crystal, space group, case, theory, remark, result, experiment
TiNbRu3Al3, Pmm2, -, PBEsol, -, mean density of states in a window of roughly ±0.2 eV centred on EF 0.735 states/eV per atom, -
Pd2CoTi2Si4, P-3m1, [11-20] axis strained uniaxially by -0.8%, PBEsol, -, atomic volume 15.2 Å³/atom, -
TiCl2, Fmm2, -, rVV10, doubtful, hole eff. mass (directional harmonic avg.) 0.976 mₑ, -
Nb2ZrTi3GeSi2, Amm2, -, r2SCAN, -, ΔEf -0.75 eV atom⁻¹, -
Al2ZnCu3, Immm, -, r2SCAN, -, mean density of states in a window of roughly ±0.4 eV centred on EF 0.168 states/eV per atom, -
Zr4W, I4/m, -, PBEsol, -, bulk modulus K 106 GPa, -
TaP, I41md, [110] axis strained uniaxially by +1.6%, HISS+SOC, -, calculated E_gap 0.00 eV, "unstrained TaP (I41md): band gap 0 eV (metallic, no gap)"
SnTl4Ca5, P4/mmm, -, r2SCAN, -, calculated E_gap 0.00 eV, -
CsGdS2, P63/mmc, -, SOGGA, -, atomic volume 28.2 Å³/atom, "volume 29.35 Å³/atom (293 K, diffraction)"
C26H18Se2, P-1, -, HSE06+D3, -, maximum first-shell bond length around hydrogen 1.084 Å, -
C2N2S3, Pnma, at 2 GPa, rVV10, -, hole eff. mass (directional harmonic avg.) 2.232 mₑ, -
MnCdTe2, Cm, "(001) biaxial strain, ε = +2%", HSE06, -, max. atomic spin moment ms 4.487 μ_B, -
LaBa2SbO6, R-3, -, PBEsol, -, lattice parameter a 6.114 Å; cell parameter along the c axis 14.73 Å; calculated density 6.595 g cm⁻³; mean nearest-neighbour (NN) spacing 2.186 Å; shortest O–neighbor distance in the first coordination shell 2.008 Å; maximum first-shell bond length around oxygen 2.008 Å, -
Nb3KRb2O9, P3m1, at a pressure of 3 GPa, LDA, -, atomic volume 12.5 Å³/atom, -
Cs2HI, P4/mbm, +1% biaxial strain in the (001) plane, MS2, -, hole eff. mass (directional harmonic avg.) 3.777 mₑ; strain-induced change in total energy 0.527 meV per atom; mean in-plane stress σ∥ (positive = tensile) 0.210 GPa, -
ZrTa3O6, R-3, -, r2SCAN, -, hole eff. mass (directional harmonic avg.) 2.586 mₑ, -